Calculated properties

| compound | symmetry | system | method | remark | result | measured |
|---|---|---|---|---|---|---|
| VMo(001) slab | Fd-3m | 10.6 Å thick | DFT-PBEsol | - | surface energy σ 3.49 J/m^2 | - |
| Pd<sub>6</sub>Au<sub>5</sub>Ag(001) slab | P2/m | 13.7 Å thick | DFT-r2SCAN | - | computed E<sub>g</sub> 0.00 eV | - |
| NpB<sub>2</sub>C | R-3m | - | DFT-r2SCAN | - | density of states N(E) averaged over approximately E<sub>F</sub> ± 0.4 eV 0.530 states/eV per atom; spin polarisation in the vicinity of the Fermi level 58.10 %; maximum site-projected spin moment 3.352 μ_B | ordered moment = 0.3 μB (for Np, 4 K, 237Np Mössbauer spectroscopy) |
| Ta5W | Cmmm | (100) surface, 13.8 Å film | DFT-r2SCAN | - | surface energy σ 2.74 J/m^2 | - |
| Yb<sub>2</sub>AgAuIn<sub>4</sub> | Amm2 | - | rMS-RPBEl | - | density of states N(E) averaged over approximately E<sub>F</sub> ± 0.4 eV 0.327 states/eV per atom | - |
| V<sub>3</sub>W<sub>5</sub> | Im-3m | - | DFT-PBEsol | - | V/N 14.6 A^3/atom | - |
| Ca<sub>2</sub>Ni<sub>2</sub>GaC | Immm | neutral Ca<sub>i</sub>, calculated in a cell of 24 atoms | r²SCAN+rVV10 | - | density of states N(E) averaged over approximately E<sub>F</sub> ± 0.4 eV 0.417 states/eV per atom | - |
| YNbIr<sub>2</sub>Sb<sub>2</sub>(100) slab | Pmn2<sub>1</sub> | 8.9 Å thick | DFT-r2SCAN | - | surface energy σ 1.59 J/m^2 | - |
| Al6PAs5 | C2 | (100) surface, 6.0 Å film | vdW-DF-cx | - | computed E<sub>g</sub> 0.42 eV | - |
| ZrTi2V2N5 | I4/mmm | (110) surface, 6.4 Å film | PET-OMat-S (machine-learned potential) | - | surface energy σ 0.89 J/m^2 | - |
| Ni<sub>6</sub>Cu<sub>2</sub>SnPb<sub>11</sub> | Pm | - | DFT-r2SCAN | - | formation energy 0.10 eV per atom | - |
| InAlS<sub>3</sub> | - | Se<sub>S</sub> (site 1 of 3) in a sheet, site fraction 1/24 | DFT-HSE06 | - | computed maximum bandgap in the neighbourhood of the Fermi energy 3.091 eV; computed E<sub>gap</sub> (HOMO-LUMO) 3.091 eV | - |
| chalcopyrite cadmium germanium arsenide | - | N<sub>As</sub>, site fraction 1/16 | DFT-PBEsol | - | ΔE<sub>sub</sub> 0.96 eV | - |
| HfZrCS | R3m | neutral Hf vacancy, 28-atom cell, from the pure elements | DFT-HSE06 | doubtful: it includes the strain energy of another functional's geometry | defect formation enthalpy ΔH<sub>f</sub> 5.32 eV | - |
| Hf<sub>5</sub>C<sub>4</sub>N | C2/m | - | r²SCAN+D3(BJ) | - | density of states N(E) averaged over approximately E<sub>F</sub> ± 0.4 eV 0.139 states/eV per atom | - |
| Zr2PdAu | P4/mmm | - | optB88-vdW | - | density of states N(E) averaged over approximately E<sub>F</sub> ± 0.4 eV 0.998 states/eV per atom | - |